PBEsol run on MnGaGe (space group P4/nmm, No. 129), +3.6% (001) biaxial strain finished: average DOS within approximately ±0.2 eV of the Fermi level = 0.819 states/eV per atom, spin polarisation in the vicinity of the Fermi level = -60.52 %, largest atomic spin magnetic moment = 1.674 μ_B, E_MCA (positive: easy axis, negative: easy plane) = 0.044 meV/atom, magnetocrystalline anisotropy constant K (K > 0 for an easy axis) = 0.463 MJ/m³, orbital moment of the most magnetic element = 0.022 μ_B; vs experiment: unstrained MnGaGe (Cu2Sb type, P4/nmm): ordered moment 1.66 μB (for Mn, M(I) site)
HSE06 run on VCo3B2 (space group P6/mmm) finished: volume = 9.2 A^3/atom
PBEsol run on CsAgAu2Se2 (space group C2/m, No. 12) (remark: doubtful) finished: average electron effective mass = 0.40 m₀
r²SCAN run on Ge4SeTe3 (space group Cm) finished: volume = 27.0 A^3/atom
r²SCAN+rVV10 run on C4H12Br4FeAs (space group F-43m, No. 216), applied [001]–[110] shear of +4.5% finished: calculated band-gap energy = 1.87 eV
BLYP run on Au5Cu3 (space group I4mm, No. 107) finished: average DOS within approximately ±0.2 eV of the Fermi level = 0.271 states/eV per atom
HSE06 run on ordered Hf0.75Ti0.25O2 (space group P-4m2, No. 115) finished: calculated band-gap energy = 3.81 eV
r²SCAN run on KMgIrCl6 (space group P312) finished: optical constant k at λ = 193 nm = 1.276
r²SCAN run on V2AlN (space group P63/mmc, No. 194) finished: average DOS within approximately ±0.2 eV of the Fermi level = 0.633 states/eV per atom
r²SCAN run on SrAuSn2 (space group Cmcm, No. 63), +2% strain along [100], no Poisson relaxation finished: calculated band-gap energy = 0.00 eV
r²SCAN+D3(BJ) run on alpha-BeCl2 finished: volume = 21.6 A^3/atom; vs experiment: volume 22.58 Å³/atom (diffraction)
r²SCAN+D3(BJ) run on Ga6Al2Se5S3 (space group P3m1, No. 156), +3% (0001) biaxial strain finished: volume = 24.3 A^3/atom